DFT results

## LiAlGe (space group F-43m)
DFT (r2SCAN) results
ΔH_f: -0.36 eV per atom

## neodymium metaborate (space group No. 15)
DFT (r2SCAN) results
remark: with a line 97% as strong at 1438 cm⁻¹
position of the strongest Raman peak above 50 cm⁻¹: 366 cm-1

## CdGa2GeN4 (space group No. 31), temperature: 300
Boltzmann equation in r2SCAN+rVV10 results
average lattice thermal conductivity at 300 K (r2SCAN+rVV10): 44.8 W/m-K
κ_lat along the lowest-conductivity axis (T = 300 K, BTE, r²SCAN): 39.10 W/m-K
ratio of maximum to minimum directional lattice thermal conductivity at 300 K from the Boltzmann transport equation with the r2SCAN functional: 1.26
r2SCAN BTE mode-averaged phonon linewidth normalized by frequency at 300 K: 0.39 %
off-diagonal fraction κ_OD/κ_L at 300 K (BTE, r2SCAN): 0.31 %

## Ag2AuSn5P6 (space group I-42m), temperature: 900, bands: hse06, carriers: electrons, doping: 19
strained cells' stresses (r2SCAN) results
longitudinal elastic constant c_l (input to AMSET): 102 GPa

## Ba3NTe (space group Pm-3m)
r2SCAN+rVV10, from the optical spectrum results
plasma frequency of the conduction electrons: 3.47 eV

## Ca2SnSiO4IBr (space group No. 2)
hybrid DFT (HSE06) results
computed E_g: 4.36 eV

## Ba7Ru2O12 (space group No. 18), temperature: 300
DFT (r2SCAN) results
4-phonon to total scattering rate ratio for heat-carrying modes (phonon BTE, r2SCAN, 300 K): 4.7 %
Λ_50 at 300 K (phonon BTE, r2SCAN): 27.2 nm

## Hf2ZrTaB4 (space group No. 6)
DFT (r2SCAN) results
ΔH_f: -0.79 eV per atom

## Cs5Ta2Nb3O10F10 (space group No. 87)
DFT (r2SCAN) results
ε_∞: 3.40
frequency of the lowest-lying optic mode at the zone centre: -100 cm-1
maximum zone-center phonon frequency with LO-TO splitting: 950 cm-1

## V3MoN4 (space group No. 42)
DFT (r2SCAN) results
volume: 8.9 A^3/atom

## AgCuO2 (space group No. 88)
r2SCAN+U results
volume: 11.6 A^3/atom
experiment: AgCuO2 (R-3m): volume 12.39 Å³/atom (diffraction)

## PtAu2Al6 (space group No. 164)
DFT (r2SCAN) results
ρ: 7.80 g/cm³
formation energy ΔE_cp relative to the most competing phases: 6 meV per atom
crystal binding energy relative to isolated atoms: 4.43 eV per atom
DOS(E_F): 0.31 per eV per atom

## elemental silver (space group No. 63)
DFT (r2SCAN) results
ρ: 10.24 g/cm³
formation energy ΔE_cp relative to the most competing phases: 23 meV per atom
crystal binding energy relative to isolated atoms: 2.85 eV per atom
DOS(E_F): 0.26 per eV per atom
experiment: Ag (Fm-3m): density 10.5 g/cm³ (bulk), cohesive energy 284 kJ/mol

## ZnNiO2 (space group No. 166), temperature: 300
r2SCAN+U results
four-phonon contribution to the total scattering rate of heat-carrying phonons at 300 K (BTE, r2SCAN+U): 10.5 %
phonon mean free path at 50% cumulative lattice thermal conductivity at 300 K (BTE, r2SCAN+U): 34.6 nm
enhancement of lattice thermal conductivity by isotopic purification at 300 K (r2SCAN+U): 2.2 %

## Y3Sn2SbTe8 (space group No. 12)
r2SCAN+rVV10 results
ΔH_f: -0.95 eV per atom

## AlNb2O6 (space group No. 136)
DFT (r2SCAN) results
ΔH_f: -2.96 eV per atom

## MgNi4H4 (space group No. 87), spin-orbit: if heavy
linear response in r2SCAN results
λ_ep (r2SCAN, with any SOC correction): 0.30

## TiNiSb2 (space group No. 164)
DFT-PBEsol results
ΔH_f: -0.39 eV per atom

## CuAl4 (space group No. 139)
DFT (r2SCAN) results
magnetic moment per atom: 0.00 μB per atom

## Al2Ti2SiO9 (space group No. 15)
DFT (r2SCAN) results
magnetic moment per atom: 0.00 μB per atom

## TiAuTl (space group No. 216)
hybrid DFT (HSE06) results
computed smallest direct gap: 1.13 eV

## lanthanum oxyiodide (space group No. 129)
r2SCAN+rVV10 results
computed E_g: 3.73 eV
experiment: optical gap 4.82 eV (powder, diffuse reflectance edge)

## Na2TiMoO6 (space group No. 146)
r2SCAN+U results
compression modulus: 114 GPa

## SnGe3O8 (space group Immm)
evGW0 from r2SCAN results
minimum vertical QP gap in eigenvalue-only self-consistent GW with fixed W (evGW0): 4.05 eV